Computed values

| Formula | Space group | Case | Functional | Remark | Result | measured |
|---|---|---|---|---|---|---|
| ordered ZnSe0.5S0.5 | P3m1 | 2:2 superlattice | GW (G₀W₀@PBE) | - | calculated E_g 2.56 eV | - |
| HfMgZn4 | Pmma | 2 + 2 superlattice | DFT-PBE | - | average nearest-neighbor distance around Hf (CN = 16) 3.072 Å | - |
| Mg2CdAs2 | P-4m2 | - | PET-OMat-S (machine-learned potential) | - | enthalpy of formation -0.36 eV/atom | - |
| SnSb | P6/mmm | 2:2 superlattice | DFT-r2SCAN | - | atomic volume 28.2 Å3/atom | SnSb (Fm-3m): volume 28.79 Å³/atom (diffraction) |
| Sc2SeTe2 | - | 2D sheet | GLLB-SC | - | calculated minimum direct energy gap 1.995 eV | - |
| ordered CdSi0.5Ge0.5N2 | P3m1 | 2:2 superlattice | DFT-PBEsol | - | enthalpy of formation 0.01 eV/atom | - |
| BaSrZnMoO6 | R-3m | 2:2 superlattice | DFT (LDA) | - | enthalpy of formation -2.72 eV/atom | - |
| ordered GeS0.5Se0.5 | Cm | - | DFT (LDA) | doubtful: it includes the strain energy of another functional's geometry | enthalpy of formation -0.39 eV/atom | - |
| ordered AgGa0.5Al0.5O2 | P-3m1 | - | GW (G₀W₀@PBE) | - | calculated E_g 2.08 eV | - |
| ordered GaTe0.5Se0.5 | - | 2D sheet, 180°-twisted bilayer with Se in the hollow position | GLLB-SC | - | calculated E_g 1.62 eV | - |
| CoPtNi4Cu2 | P3m1 | 2:2 superlattice | DFT-PBEsol | - | atomic volume 11.5 Å3/atom | - |
| HfSTe | - | 2D sheet, bilayer, 180° twist, Te on top of Te | rSCAN | - | E_vac − E_F 4.83 eV | - |